Formula	Space group	Case	expt.	Theory	Remark	Highest optical phonon frequency at Γ [cm⁻¹]
tetragonal Al1 Ga3	I4/mmm	at p = 8 GPa	-	DFT (LDA)	without LO-TO splitting	246
TlSrWNbO6	F-43m	-	-	SevenNet-l3i5 (machine-learned potential)	without LO-TO splitting	700
antifluorite Li2O	-	(001) plane strained biaxially by +3.6%	unstrained Li2O (antifluorite, Fm-3m): highest zone-centre phonon 520 cm⁻¹ (powder, Raman spectroscopy)	DFT-PBEsol	without LO-TO splitting	543
tetragonal Hf1 O7 Sr3 Zr1	I4mm	-	-	SevenNet-l3i5 (machine-learned potential)	without LO-TO splitting	680
trigonal Ga1 In3 S1 Se3	P3m1	-	-	PET-MAD-S 1.6+D3(BJ) (machine-learned potential)	without LO-TO splitting	287
tetragonal Ba1 Ca1 Cl2 F2	P4mm	-1.6% strain applied along the [001] axis	-	DFT (LDA)	without LO-TO splitting	323
orthorhombic Ge1 La1 Pb1 Pt2	Pmm2	-	-	PET-MAD-S 1.6 (machine-learned potential)	without LO-TO splitting	222
L10 PtPd	P4/mmm	(001) plane strained biaxially by -0.5%	-	MACE-MPA-0 (machine-learned potential)	without LO-TO splitting	190
orthorhombic Cd1 Zn11	Pmm2	-	-	SevenNet-0 (machine-learned potential)	without LO-TO splitting	170
orthorhombic Al3 As2 In1 Sb2	Pmm2	-	-	SevenNet-l3i5 (machine-learned potential)	without LO-TO splitting	329
CuPt-ordered InGaSb2	-	under biaxial strain of +2.4% in the (0001) plane, other dimensions fixed	-	PET-OMat-S (machine-learned potential)	without LO-TO splitting	183
trigonal Al1 In1 N2	P3m1	(0001) plane strained biaxially by +0.8%	-	DFT-PBEsol	without LO-TO splitting	699
trigonal Mg1 O2 Zn1	P3m1	under biaxial strain of +2.4% in the (0001) plane, other dimensions fixed	-	RPBE	without LO-TO splitting	480
tetragonal Bi1 O2 Y2	I4/mmm	(001) plane strained biaxially by -0.75%	-	DFT-PBEsol	without LO-TO splitting	545
TaSbO5	I4mm	-	-	PET-OMat-S+D3(BJ) (machine-learned potential)	without LO-TO splitting	1002
Pt1 Te2	-	2D sheet	-	MS2	without LO-TO splitting	189
orthorhombic Co1 Fe3 Ni2 P3	Amm2	-	-	PET-OMat-S (machine-learned potential)	without LO-TO splitting	427
rutile TiO2	-	-	highest zone-centre phonon 826 cm⁻¹ (rutile, B2g, highest Raman-active mode)	DFT-PBE	without LO-TO splitting	769
BeSc2P2Se	P-6m2	-	-	PET-OMat-S (machine-learned potential)	without LO-TO splitting	906
wurtzite AlN	P63mc	-	AlN (F-43m): highest zone-centre phonon 646 cm⁻¹ (film, infrared spectroscopic ellipsometry)	PET-OMAD-S+D3(BJ) (machine-learned potential)	without LO-TO splitting	727
vacancy-ordered double perovskite Cs2SnI6	-	+1% strain applied along the [111] axis	-	WC	without LO-TO splitting	164
rhombohedral Ga1 N5 Sc4	R3m	-	-	PET-MAD-S 1.6+D3(BJ) (machine-learned potential)	without LO-TO splitting	697
ThCr2Si2-type LaPd2As2	-	(001) plane strained biaxially by +1%	-	PET-OMAD-S (machine-learned potential)	without LO-TO splitting	242
1T-HfSe2	-	-	-	rev-vdW-DF2	without LO-TO splitting	215
tetragonal Al2 Co1 Cu1	P4/mmm	at p = 8 GPa	-	SevenNet-l3i5 (machine-learned potential)	without LO-TO splitting	360
SrBaRu2O6	I-42m	-	-	SevenNet-l3i5 (machine-learned potential)	without LO-TO splitting	547
trigonal Al2 Ga1 N1 P2	P3m1	-	-	MACE-MPA-0 (machine-learned potential)	without LO-TO splitting	650
trigonal Ga1 In1 N2	P3m1	+3.6% shear deformation between [0001] and [1-100]	-	DFT (LDA)	without LO-TO splitting	668
Ga4NAs2Sb	Pmm2	-	-	PET-OMat-S (machine-learned potential)	without LO-TO splitting	515
hexagonal Hg1 S2 Zn1	P63mc	+2.4% [11-20] uniaxial strain, lateral dimensions fixed	-	DFT (r2SCAN)	without LO-TO splitting	323
P-AuBr	-	-2% strain applied along the [100] axis	-	PBE+D3(BJ)	without LO-TO splitting	240
tetragonal Au1 Cl1	P42/ncm	-	-	PBE+D3(BJ)	without LO-TO splitting	332